Compound & Symmetry & Case & Theory & Remark & Volume per atom [Å^3/atom] & experiment \\
\hline
SrAu2Ga2 & P4/nmm & at 4 GPa & r2SCAN meta-GGA & - & 20.4 & - \\
Sn$_{2}$TiO$_{4}$ & No. 135 & uniaxial strain ∥ [110]: +3% & DFT (PBEsol) & - & 15.5 & - \\
MnFe$_{8}$Co$_{3}$Ni$_{4}$ & No. 99 & - & DFT (PBEsol) & doubtful & 10.6 & - \\
LaZrN2 & R-3m & +0.75% biaxial strain in the (0001) plane & PET-MAD-S 1.6 (machine-learned potential) & - & 14.8 & - \\
Cs3BiAs6Se12 & P-3 & - & r2SCAN meta-GGA & - & 33.9 & - \\
Ta$_{9}$Cu & No. 65 & - & PET-OMAD-S (machine-learned potential) & - & 17.1 & - \\
Au2CdGeTe4 & Pmm2 & - & DFT (PBEsol) & - & 31.0 & - \\
SrAuS2 & R-3m, #166 & - & MACE-MPA-0 (machine-learned potential) & doubtful: the cell's symmetry or starting geometry may have kept it from a lower structure & 35.1 & - \\
CsY2TlTe4 & P-6m2 & +1.2% biaxial strain in the (0001) plane & PET-OMat-S (machine-learned potential) & - & 38.2 & - \\
B2 PuTe & - & - & SevenNet-l3i5 (machine-learned potential) & - & 27.6 & PuTe (Fm-3m): volume 29.09 Å³/atom (diffraction) \\
Cu$_{3}$SO$_{4}$F & No. 215 & - & DFT (PBEsol) & - & 10.9 & - \\
TaIr3 & Pmmn & - & DFT (PBEsol) & - & 14.7 & TaIr3 (Pm-3m): volume 14.67 Å³/atom (diffraction) \\
SrNiSO$_{6}$ & No. 149 & -0.5% biaxial strain parallel to (0001) & PET-OMAD-S (machine-learned potential) & - & 11.3 & - \\
MgZn3S2Se2 & R3m & - & r2SCAN meta-GGA & - & 21.9 & - \\
Hg2SnSiAs4 & I-42m & - & r2SCAN meta-GGA & - & 26.3 & - \\
SrBi$_{2}$TiO$_{6}$ & No. 146 & P = 3 GPa & DFT (PBEsol) & - & 14.2 & - \\